Calculations on the Ti2Ni3Cu(11-20) surface (P-3m1, no. 164) (4.1 Å thick layer) with r2SCAN+rVV10 yield a density of states N(E) averaged over approximately E_F ± 0.2 eV of 0.910 states/eV per atom.

Calculations on the YFe4As2(100) surface (P42/mnm, no. 136) (10.7 Å thick layer) with DFT-PBEsol yield a density of states N(E) averaged over approximately E_F ± 0.2 eV of 0.956 states/eV per atom, a spin polarization near the Fermi level of 8.76 % and a max. atomic spin moment m_s of 2.242 μ_B.

With DFT-r2SCAN, we obtain for the ordered MoSi0.5Ge1.5(010) surface (Cm, no. 8) (4.9 Å thick layer) a density of states N(E) averaged over approximately E_F ± 0.2 eV of 0.466 states/eV per atom.

With DFT-HSE06, we obtain for a thin (0001)-oriented layer of lithium (Li) (thickness ~15 Å, Mg replacing the outermost Li atoms) a density of states N(E) averaged over approximately E_F ± 0.2 eV of 0.434 states/eV per atom.

Calculations on NiFe2Se4 (C2/m, no. 12) with N12 yield a density of states N(E) averaged over approximately E_F ± 0.2 eV of 0.709 states/eV per atom, a spin polarization near the Fermi level of 13.44 % and a max. atomic spin moment m_s of 0.607 μ_B.

Calculations on the Mg8Ag2In(010) surface (Imm2, no. 44) (14.2 Å thick layer) with DFT (LDA) (remark: doubtful) yield a density of states N(E) averaged over approximately E_F ± 0.2 eV of 0.456 states/eV per atom.

Calculations on the GdPt2Ge2(100) surface (P4/nmm, no. 129) (8.5 Å thick layer) with DFT-HSE06 yield a density of states N(E) averaged over approximately E_F ± 0.2 eV of 0.247 states/eV per atom, a spin polarization near the Fermi level of 11.04 % and a max. atomic spin moment m_s of 7.109 μ_B.

Calculations on a thin (110)-oriented layer of MgY2Ag (roughly 10 angstroms thick) with rev-vdW-DF2 yield a density of states N(E) averaged over approximately E_F ± 0.2 eV of 1.080 states/eV per atom.

Calculations on the AuZn5(010) surface (P21/m, no. 11) (8.0 Å thick layer) with DFT-PBEsol yield a density of states N(E) averaged over approximately E_F ± 0.2 eV of 0.300 states/eV per atom.

With mTASK, we obtain for the PtGaSi(100) surface (P4/nmm, no. 129) (10.2 Å thick layer) (remark: doubtful) a density of states N(E) averaged over approximately E_F ± 0.2 eV of 0.357 states/eV per atom.

With DFT-HSE06, we obtain for NiPt (I41/amd) a density of states N(E) averaged over approximately E_F ± 0.2 eV of 0.556 states/eV per atom, a spin polarization near the Fermi level of -50.22 % and a max. atomic spin moment m_s of 1.015 μ_B. Measurements on Ni0.5Pt0.5 (alloy, Fm-3m) find an ordered moment of 0.28 μB (for Ni, magnetic diffuse neutron scattering).

With HISS, we obtain for the AgSnBi(110) surface (I4mm, no. 107) (11.9 Å thick layer) a density of states N(E) averaged over approximately E_F ± 0.2 eV of 0.318 states/eV per atom.

With DFT (LDA), we obtain for the Sc4BBi2(001) surface (I4/mmm, no. 139) (7.5 Å thick layer) a density of states N(E) averaged over approximately E_F ± 0.2 eV of 0.807 states/eV per atom.

Calculations on the (11-20) surface of LiReO3 (R3c) (7.6 Å film) with DFT-r2SCAN yield a density of states N(E) averaged over approximately E_F ± 0.2 eV of 0.339 states/eV per atom.

With vdW-DF-cx, we obtain for the (10-10) surface of LaRuIn (P-62m) (19.3 Å film) a density of states N(E) averaged over approximately E_F ± 0.2 eV of 0.616 states/eV per atom.

Calculations on the Zr6GaBi2(10-10) surface (P-62m, no. 189) (13.3 Å thick layer) with optPBE-vdW yield a density of states N(E) averaged over approximately E_F ± 0.2 eV of 0.967 states/eV per atom.

With DFT-PBEsol, we obtain for the LaAgZn2(100) surface (Pnma, no. 62) (10.5 Å thick layer) a density of states N(E) averaged over approximately E_F ± 0.2 eV of 0.721 states/eV per atom.

With DFT-PBEsol, we obtain for the YSc2Pd4In(10-10) surface (R-3m, no. 166) (5.4 Å thick layer) a density of states N(E) averaged over approximately E_F ± 0.2 eV of 0.717 states/eV per atom.

Calculations on CrCo2 (Cmcm) with AM05 yield a density of states N(E) averaged over approximately E_F ± 0.2 eV of 1.114 states/eV per atom.

Calculations on the TaCrB4(11-20) surface (P6/mmm, no. 191) (4.6 Å thick layer) with DFT-r2SCAN yield a density of states N(E) averaged over approximately E_F ± 0.2 eV of 0.267 states/eV per atom, a spin polarization near the Fermi level of 2.53 % and a max. atomic spin moment m_s of 0.851 μ_B.

With v2-sregTM, we obtain for the PtPd5GeSi2(010) surface (Amm2, no. 38) (11.2 Å thick layer) a density of states N(E) averaged over approximately E_F ± 0.2 eV of 0.267 states/eV per atom.

With DFT-r2SCAN, we obtain for Y3Ni2Zn (P4/mmm) a density of states N(E) averaged over approximately E_F ± 0.2 eV of 0.694 states/eV per atom.

With DFT-PBEsol, we obtain for the LaScPd2Ga2(10-10) surface (P-3m1, no. 164) (3.8 Å thick layer) (remark: doubtful) a density of states N(E) averaged over approximately E_F ± 0.2 eV of 1.212 states/eV per atom.

Calculations on Ag2CuAl4 (Imm2, no. 44) with DFT-r2SCAN yield a density of states N(E) averaged over approximately E_F ± 0.2 eV of 0.329 states/eV per atom.

Calculations on the Sc2HfCu(110) surface (P4/mmm, no. 123) (4.4 Å thick layer) with HSEsol+SOC yield a density of states N(E) averaged over approximately E_F ± 0.2 eV of 0.814 states/eV per atom.

With DFT-PBEsol, we obtain for the NbNiB2(001) surface (Pnma, no. 62) (8.1 Å thick layer) a density of states N(E) averaged over approximately E_F ± 0.2 eV of 0.599 states/eV per atom.

With r2SCAN+SOC, we obtain for the La5RuTe4(001) surface (I4/m, no. 87) (12.8 Å thick layer) a density of states N(E) averaged over approximately E_F ± 0.2 eV of 0.595 states/eV per atom.

Calculations on the HfCuZn(10-10) surface (P-62m, no. 189) (5.8 Å thick layer) with BLYP yield a density of states N(E) averaged over approximately E_F ± 0.2 eV of 1.044 states/eV per atom.

Calculations on the TiMn2Ga5(100) surface (I4/mmm, no. 139) (9.5 Å thick layer) with DFT-PBEsol yield a density of states N(E) averaged over approximately E_F ± 0.2 eV of 0.556 states/eV per atom, a spin polarization near the Fermi level of -8.48 % and a max. atomic spin moment m_s of 3.152 μ_B.

Calculations on the La4In2O(100) surface (I4/mmm, no. 139) (4.9 Å thick layer) with HSE03 yield a density of states N(E) averaged over approximately E_F ± 0.2 eV of 0.837 states/eV per atom.

Calculations on a (001) film of Ni4ZnO5 (about 7 Å thick ({110} on the underlying cubic axes)) with PBEsol+SOC (remark: not the ground state) yield a density of states N(E) averaged over approximately E_F ± 0.2 eV of 0.670 states/eV per atom, a max. atomic spin moment m_s of 1.283 μ_B and a maximum magnitude of the site-projected orbital moment of 0.168 μ_B.

Calculations on Y6GaAs2 (P-62m, no. 189) with HISS yield a density of states N(E) averaged over approximately E_F ± 0.2 eV of 0.743 states/eV per atom.